{"compound": "InBiTe3", "space_group": "#160", "method": "r²SCAN+rVV10", "theoretical band-gap energy [eV]": 1.06}
{"compound": "InTi3H", "space_group": "#194", "method": "GGA-PBEsol", "theoretical band-gap energy [eV]": 0.00}
{"compound": "Cu3KS2", "space_group": "#12", "method": "HSE06 with spin-orbit coupling", "theoretical band-gap energy [eV]": 1.46, "measured": "band gap 1.46 eV (powder, UV-vis absorption)"}
{"compound": "Na2O2", "space_group": "P63/mmc", "method": "r²SCAN", "theoretical band-gap energy [eV]": 2.45}
{"compound": "RhNaRb2F6", "space_group": "#225", "method": "HSE", "theoretical band-gap energy [eV]": 4.52}
{"compound": "(ClO2)PF6", "space_group": "Cmm2", "method": "HSE", "theoretical band-gap energy [eV]": 3.76}
{"compound": "Cu3LiNa2Se3", "space_group": "#44", "method": "HSE", "theoretical band-gap energy [eV]": 1.15}
{"compound": "Na2GeSe2", "space_group": "P21/m", "method": "r²SCAN", "theoretical band-gap energy [eV]": 0.37}
{"compound": "ZnTe", "method": "DD-r²SCANH with spin-orbit coupling", "theoretical band-gap energy [eV]": 2.29, "measured": "band gap 2.26 eV (298 K)"}
{"compound": "K3TaSe4", "space_group": "I-43m", "method": "HSE", "theoretical band-gap energy [eV]": 2.82}
{"compound": "GaInPt", "space_group": "#216", "method": "GGA-PBE", "theoretical band-gap energy [eV]": 0.00}
{"compound": "Cu2MgGe", "space_group": "#225", "method": "r²SCAN", "theoretical band-gap energy [eV]": 0.00}
{"compound": "MgK2Rb2P2", "space_group": "#166", "method": "HSE", "theoretical band-gap energy [eV]": 1.11}
{"compound": "Ca2GeI6", "space_group": "#148", "method": "HSE", "theoretical band-gap energy [eV]": 4.02}
{"compound": "Ac3RhIr2Sn3", "space_group": "P-62m", "method": "r²SCAN", "theoretical band-gap energy [eV]": 0.00}
{"compound": "CsAuO", "space_group": "I4/mmm", "method": "r²SCAN+rVV10", "theoretical band-gap energy [eV]": 1.55}
{"compound": "LaCaCsTe3", "space_group": "#63", "method": "HSE", "theoretical band-gap energy [eV]": 2.25}
{"compound": "SnSiO4", "space_group": "I41/amd", "method": "r²SCAN", "theoretical band-gap energy [eV]": 3.16}
{"compound": "VLiFr2O4", "space_group": "#36", "method": "r²SCAN+rVV10", "theoretical band-gap energy [eV]": 4.36}
{"compound": "NbScB4", "space_group": "#63", "method": "r²SCAN", "theoretical band-gap energy [eV]": 0.00}
{"compound": "In4Au4Na", "space_group": "#97", "method": "r²SCAN", "theoretical band-gap energy [eV]": 0.00}
{"compound": "LaCd", "space_group": "Pmma", "method": "r²SCAN", "theoretical band-gap energy [eV]": 0.00}
{"compound": "YRbH4", "space_group": "#166", "method": "r²SCAN", "theoretical band-gap energy [eV]": 0.69}
{"compound": "Hf2Pb3O7", "space_group": "#42", "method": "HSE", "theoretical band-gap energy [eV]": 3.56}
{"compound": "Sn12As2P7", "space_group": "P-3m1", "method": "r²SCAN", "theoretical band-gap energy [eV]": 0.00}
{"compound": "NiThSi", "space_group": "#109", "method": "r²SCAN", "theoretical band-gap energy [eV]": 0.00}
{"compound": "CsAg3O2", "space_group": "P-3m1", "method": "HSE", "theoretical band-gap energy [eV]": 2.57}
{"compound": "Zn19Si9O36(SO4)", "space_group": "P1", "method": "HSE", "theoretical band-gap energy [eV]": 4.19}
{"compound": "AgLiCl2", "space_group": "#123", "method": "r²SCAN", "theoretical band-gap energy [eV]": 1.98}
{"compound": "double perovskite ZnSr2TeO6", "space_group": "#87", "method": "DD-r²SCANH with spin-orbit coupling", "theoretical band-gap energy [eV]": 4.78, "measured": "ZnSr2TeO6 (C2/m): band gap 4.14 eV (powder, 298 K, diffuse reflectance)"}
{"compound": "GaMoRu2", "space_group": "#225", "method": "r²SCAN", "theoretical band-gap energy [eV]": 0.00}
{"compound": "RbHTe", "space_group": "#160", "method": "HSE", "theoretical band-gap energy [eV]": 3.39}